First-principles data

CuCoWNb (space group Pmm2), fixed NbWIrCu cell | DFT-LDA | electronic DOS in a window of about ±0.2 eV centered on the Fermi energy: 0.804 states/eV per atom | mean Fermi speed: 3.207 10⁵ m/s
V4O9 (space group Pnma) | rev-vdW-DF2 | magnetic moment: 0.1 Bohr magnetons per atom
Ti2GeN (space group P63/mmc), sheared by +2.25% between the [0001] and [1-100] axes | r2SCAN meta-GGA | electronic DOS in a window of about ±0.2 eV centered on the Fermi energy: 0.505 states/eV per atom | E(ε) − E(0): 2.644 meV per atom | shear component of the stress tensor: 2.926 GPa
SnNa2MgS4 (space group P-42m), fixed MgAg2SnS4 cell | DFT-LDA | average electron effective mass: 0.28 m_e
SbAlCl6 (space group C2/m) | AK13 (remark: doubtful) | hole conductivity effective mass (directional harmonic mean): 4.093 m_e
ZnCr2N (space group P63/mmc) | MS0 | volume per atom: 10 Å³/atom
ZrBa2O2Se2 (space group I4/mmm) | DFT (PBEsol) | elastic Debye temperature θD: 314.1 K
Y3Fe5O12 (space group Ia-3d) | r2SCAN meta-GGA | formation energy per atom: -2.5 eV/atom; vs measured: formation enthalpy = -4980 kJ/mol (cubic garnet, powder, 298 K, oxide melt drop solution calorimetry)
V2Cr2C3 (space group C2/m), +1.5% biaxial strain in the (001) plane | r2SCAN meta-GGA | electronic DOS in a window of about ±0.2 eV centered on the Fermi energy: 0.666 states/eV per atom | E(ε) − E(0): 6.737 meV per atom | average in-plane stress (tensile positive): 7.299 GPa
Tl2PbBr4 (space group C2/m) | HSE06 hybrid DFT | calculated direct band gap: 2.978 eV
Zn2BeMgSe4 (space group Fmm2) | MACE-MPA-0 (machine-learned potential) | volume per atom: 23 Å³/atom
Cu2Ag (space group I4/mmm) | rMS-RPBEl | volume per atom: 13 Å³/atom
Xe (space group Im-3m), sheared by +3.6% between the [001] and [110] axes | DFT-LDA (remark: doubtful) | hole conductivity effective mass (directional harmonic mean): 1.010 m_e
Pb4AlAu3Sr2 (space group P-4m2) | DFT (PBEsol) | formation energy per atom: -0.3 eV/atom
V2La3N6 (space group I4/mmm) | AM05 (remark: doubtful: it includes the strain energy of another functional's geometry) | formation energy per atom: -1.6 eV/atom
Ta2Ca2O7 (space group P21) | r2SCAN meta-GGA | lowest optical-branch frequency at the BZ center (negative for an imaginary mode): 48.61 1/cm | mean electronic dielectric constant ε∞: 4.164 | directionally averaged long-wavelength refractive index: 2.041
Zr2TaS5Te (space group Cm), +0.5% biaxial strain in the (001) plane | r²SCAN+D3(BJ) | calculated electronic band gap: 0.0 eV
Kr (space group Fm-3m) | DFT-LDA | average electron effective mass: 0.52 m_e; vs measured: Kr (solid, Fm-3m): electron mass = 0.5 m_e (from Wannier series of methyl iodide impurity, impurity absorption spectra)
Al2Ga3P4As (space group R3m) | SevenNet-0 (machine-learned potential) | bulk modulus B0: 75 GPa
Pb3Te4 (space group C2/m) | WC | calculated electronic band gap: 0.0 eV
FeCaLiO3 (space group C2) | DFT (PBEsol) (remark: doubtful: it relaxed to a cell whose proportions differ from the given one's by over 8%) | hole conductivity effective mass (directional harmonic mean): 3.109 m_e | largest local spin magnetic moment μ_spin: 3.779 Bohr magnetons
Ca2Sc3Se6 (space group C2/m) | r2SCAN meta-GGA | mean distance between the selenium site and the 5 closest atoms: 2.805 Å
CTe2 (space group P42/mnm) | GW (G₀W₀@HSE06) | calculated electronic band gap: 2.5 eV
WPt2Se4STe (space group Cm) | SCAN | electronic DOS in a window of about ±0.2 eV centered on the Fermi energy: 0.344 states/eV per atom
Ru5Ge2Si3 (space group P2/m) | WC | electronic DOS in a window of about ±0.2 eV centered on the Fermi energy: 0.171 states/eV per atom
Al4Cu2TaNb (space group C2) | BEEF-vdW | calculated electronic band gap: 0.0 eV
GeCl4 (space group C2/c) | HSE06+D3 (remark: doubtful) | hole conductivity effective mass (directional harmonic mean): 5.428 m_e
Tl2HCl (space group P4/mmm) | HSE06 hybrid DFT | calculated electronic band gap: 1.1 eV
VGdO4 (space group I41/amd), [001] axis strained uniaxially by -1.6% | HSE06 hybrid DFT | calculated electronic band gap: 4.5 eV
Zn6Ba5 (space group P-6m2) | r2SCAN meta-GGA | bulk modulus B0: 23 GPa
Sc4ZrHg (space group P4/mmm) | DFT (PBEsol) | volume per atom: 22 Å³/atom
Sc2MnTeO8 (space group Cmmm), spins alternating (001) planes | PBEsol+SOC | largest local spin magnetic moment μ_spin: 2.737 Bohr magnetons | maximum absolute local orbital moment: 0.027 Bohr magnetons